Calculated properties

InSbSe$_4$ (Cmmm); PBEsol; DOS near E$_F$ (about ±0.2 eV): 0.544 states/eV per atom
NbZr$_2$CN$_2$ (Pm); r2SCAN; DOS near E$_F$ (about ±0.2 eV): 0.494 states/eV per atom
lithium nitrate (R3m); SevenNet-l3i5+D3(BJ) (machine-learned potential); V/N: 11.5 Å3/atom
Zn$_3$Cd$_2$Se$_3$Te$_2$ (R3m); Stillinger-Weber (force field); polycrystalline shear modulus in the Voigt-Reuss-Hill approximation: 26.44 GPa; Hill Young's modulus E$_H$: 69.13 GPa; C$_{11}$: 101.0 GPa; C$_{12}$: 44.06 GPa; C$_{13}$: 37.89 GPa; C$_{33}$: 97.46 GPa
Ga2AlAsSb2 (Imm2), +4.5% shear strain between [001] and [100]; GW (G₀W₀@PBE) (remark: doubtful: the gap is so narrow that the bands may be crossed or inverted); calculated VBM–CBM gap: 0.07 eV
KSr2AsCl2 (P-6m2, No. 187); HSE06; calculated VBM–CBM gap: 1.08 eV
Li2CdSiS4 (I-4); HSE06@PBE; calculated E$_g$^dir: 4.264 eV [experiment: Li2CdSiS4 (Pmn21): band gap = 3.76 eV]
Mn2Co3Ni3 (Pmm2); PBEsol; unit cell dimension a: 3.460 angstrom; cell parameter along the b axis: 4.902 angstrom; cell parameter along the c axis: 4.907 angstrom; density: 9.234 g/cm^3; average nearest-neighbor distance ⟨d$_{NN}$⟩: 2.424 angstrom
zeta′-SnAu$_5$, -0.8% (10$\bar{1}$0) biaxial strain; r2SCAN; DOS near E$_F$ (about ±0.2 eV): 0.269 states/eV per atom; average in-plane stress (tensile positive): -0.861 GPa
Li2Sr2CTe (Pmn21), -0.8% uniaxial strain along [100]; PBEsol; E$_{strained}$ − E$_{unstrained}$: 0.339 meV/atom; uniaxial stress (+ tensile, − compressive): -0.550 GPa
indium gallium selenide InGaSe$_2$ (P6$_3$mc); r²SCAN+rVV10; min. optical phonon freq. at Γ (imag. as negative): 17.96 cm⁻¹
Ni$_3$TeP$_3$Cl$_3$ (R3), uniaxial strain ∥ [0001]: -0.8%; LDA; DOS near E$_F$ (about ±0.2 eV): 0.607 states/eV per atom; E$_{strained}$ − E$_{unstrained}$: 0.089 meV/atom; uniaxial stress (+ tensile, − compressive): -0.220 GPa